Calculated properties

Cs<sub>2</sub>Rb<sub>6</sub>VO<sub>6</sub> (P6<sub>3</sub>cm, no. 185) by PBE+U -> cell parameter a 7.296 Å, unit-cell parameter c 19.80 Å
TiGeO<sub>4</sub> (Cmmm, no. 65) by PBEsol -> cell parameter a 6.403 Å, b lattice parameter 6.429 Å, unit-cell parameter c 2.894 Å, calculated density 5.144 g/cm³, mean NN distance 1.912 Å
B2 LuAu, -1% biaxial strain in the (111) plane by r2SCAN -> cell parameter a 3.496 Å, calculated density 14.46 g/cm³, mean NN distance 3.014 Å, minimum distance from Au to its nearest neighbors 3.014 Å, maximum first-shell bond length around gold 3.067 Å, perpendicular strain ε<sub>⊥</sub> along the (111) normal 0.934 % [measured: unstrained LuAu (Pm-3m): a = 3.495 Å (diffraction)]
PbSiGe2 (P3m1), at 1.5 GPa by PBE -> cell parameter a 4.162 Å, unit-cell parameter c 7.013 Å, calculated density 6.008 g/cm³, mean NN distance 2.499 Å, minimum distance from Ge to its nearest neighbors 2.416 Å, maximum first-shell bond length around germanium 2.745 Å
ordered GaP<sub>0.875</sub>Sb<sub>0.125</sub> (Cm, no. 8), +1.5% uniaxial strain along [010] by PBE -> cell parameter a 26.82 Å, b lattice parameter 4.002 Å, unit-cell parameter c 6.798 Å, calculated density 4.217 g/cm³, mean NN distance 2.400 Å, minimum distance from P to its nearest neighbors 2.339 Å
Ga<sub>3</sub>B<sub>3</sub>N<sub>5</sub>As (P3m1, no. 156), -1.6% biaxial strain in the (0001) plane by PBE+D3(BJ) -> cell parameter a 2.756 Å, unit-cell parameter c 17.59 Å, calculated density 5.545 g/cm³, mean NN distance 1.746 Å, minimum distance from As to its nearest neighbors 2.445 Å, maximum first-shell bond length around arsenic 2.445 Å
ordered In<sub>0.75</sub>Ga<sub>0.25</sub>N (Cm, no. 8), -2.4% biaxial strain in the (001) plane by PBE -> cell parameter a 12.51 Å, b lattice parameter 3.401 Å, unit-cell parameter c 6.110 Å, calculated density 6.721 g/cm³, mean NN distance 2.056 Å, minimum distance from In to its nearest neighbors 2.119 Å
HfWCSi (R3m, no. 160), +1.6% biaxial strain in the (0001) plane by r2SCAN -> cell parameter a 3.296 Å, unit-cell parameter c 18.44 Å, calculated density 11.56 g/cm³, mean NN distance 2.303 Å, minimum distance from W to its nearest neighbors 2.179 Å, maximum first-shell bond length around tungsten 2.179 Å
A15 Mo<sub>3</sub>Ga (Pm-3n, no. 223) by PBE -> cell parameter a 4.964 Å, calculated density 9.706 g/cm³, mean NN distance 2.555 Å, minimum distance from Ga to its nearest neighbors 2.775 Å, maximum first-shell bond length around gallium 2.775 Å [measured: a = 4.944 Å (A15)]
Ba<sub>3</sub>HfTi<sub>2</sub>O<sub>9</sub> (P4/mmm, no. 123), at 6 GPa by PBEsol -> cell parameter a 4.014 Å, unit-cell parameter c 11.95 Å, calculated density 7.162 g/cm³, mean NN distance 2.141 Å, minimum distance from O to its nearest neighbors 1.933 Å, maximum first-shell bond length around oxygen 2.089 Å
MnNi2Zn (Pmmm) by PBE -> cell parameter a 2.782 Å, b lattice parameter 3.191 Å, unit-cell parameter c 5.477 Å, calculated density 8.117 g/cm³, mean NN distance 2.519 Å, minimum distance from Mn to its nearest neighbors 2.517 Å
CaSbBr (Fmmm, no. 69) by PBE -> cell parameter a 6.954 Å, b lattice parameter 8.991 Å, unit-cell parameter c 11.51 Å, calculated density 4.463 g/cm³, mean NN distance 2.939 Å
NbVO<sub>5</sub> (Cm, no. 8), at 12 GPa by PBEsol -> cell parameter a 12.10 Å, b lattice parameter 3.627 Å, unit-cell parameter c 3.844 Å, calculated density 4.410 g/cm³, mean NN distance 1.756 Å, minimum distance from O to its nearest neighbors 1.606 Å
WCr<sub>2</sub>B<sub>3</sub> (Amm2, no. 38), -1% biaxial strain in the (001) plane by PBEsol -> cell parameter a 8.784 Å, b lattice parameter 2.978 Å, unit-cell parameter c 8.088 Å, calculated density 10.06 g/cm³, mean NN distance 1.974 Å, minimum distance from B to its nearest neighbors 1.738 Å
LiNbO<sub>3</sub> (C2/m, no. 12), +1% biaxial strain in the (001) plane by PBE -> cell parameter a 5.142 Å, b lattice parameter 9.858 Å, unit-cell parameter c 5.171 Å, calculated density 3.786 g/cm³, mean NN distance 1.969 Å, minimum distance from O to its nearest neighbors 1.948 Å [measured: unstrained LiNbO3 (R3c): density = 4700 kg/m³, or 4.7 g/cm³ (single crystal, trigonal 3m)]
Na8Ti3SnO12 (C2), at 2 GPa by PBEsol -> cell parameter a 5.339 Å, b lattice parameter 9.254 Å, unit-cell parameter c 10.86 Å, calculated density 4.009 g/cm³, mean NN distance 2.075 Å, minimum distance from Na to its nearest neighbors 2.213 Å
PbGeSe<sub>3</sub> (P3m1, no. 156), +1.5% biaxial strain in the (0001) plane by rVV10 -> cell parameter a 4.062 Å, unit-cell parameter c 9.264 Å, calculated density 6.483 g/cm³, mean NN distance 2.817 Å, minimum distance from Se to its nearest neighbors 2.728 Å, maximum first-shell bond length around selenium 2.877 Å
BaTi3O6 (P4/mmm), at 12 GPa by PBE (remark: doubtful: the run may have ended in a false, metastable or unconverged electronic or spin state) -> cell parameter a 3.871 Å, unit-cell parameter c 7.612 Å, calculated density 5.489 g/cm³, mean NN distance 2.052 Å, minimum distance from Ba to its nearest neighbors 2.737 Å, maximum first-shell bond length around barium 2.859 Å
BaSrHfNbO<sub>6</sub> (I-4m2, no. 119) by PBE -> cell parameter a 5.837 Å, unit-cell parameter c 8.260 Å, calculated density 6.991 g/cm³, mean NN distance 2.220 Å
Cd<sub>6</sub>S<sub>5</sub>Se (P3m1, no. 156) by PBEsol -> cell parameter a 4.158 Å, unit-cell parameter c 20.32 Å, calculated density 4.986 g/cm³, mean NN distance 2.536 Å
TaMo3S8 (Pmm2), -2.4% uniaxial strain along [001] by r2SCAN+D3(BJ) -> cell parameter a 3.235 Å, b lattice parameter 12.23 Å, unit-cell parameter c 5.436 Å, calculated density 5.598 g/cm³, mean NN distance 2.397 Å, minimum distance from Ta to its nearest neighbors 2.425 Å
In<sub>2</sub>Al<sub>2</sub>As<sub>2</sub>SbP (Pm, no. 6), -2% biaxial strain in the (100) plane by PBE -> cell parameter a 6.131 Å, b lattice parameter 4.166 Å, unit-cell parameter c 8.340 Å, calculated density 4.570 g/cm³, mean NN distance 2.509 Å, minimum distance from P to its nearest neighbors 2.400 Å
ordered Mg<sub>0.625</sub>Cd<sub>0.375</sub>S (P222, no. 16), +0.5% uniaxial strain along [100] by PBEsol -> cell parameter a 5.723 Å, b lattice parameter 5.714 Å, unit-cell parameter c 11.42 Å, calculated density 3.179 g/cm³, mean NN distance 2.460 Å, minimum distance from S to its nearest neighbors 2.444 Å
ordered Sn<sub>0.5</sub>Ge<sub>0.5</sub> (P-6m2, no. 187), +3% biaxial strain in the (11-20) plane by PBEsol -> cell parameter a 4.386 Å, unit-cell parameter c 7.318 Å, calculated density 5.336 g/cm³, mean NN distance 2.595 Å, minimum distance from Sn to its nearest neighbors 2.668 Å, maximum first-shell bond length around tin 2.907 Å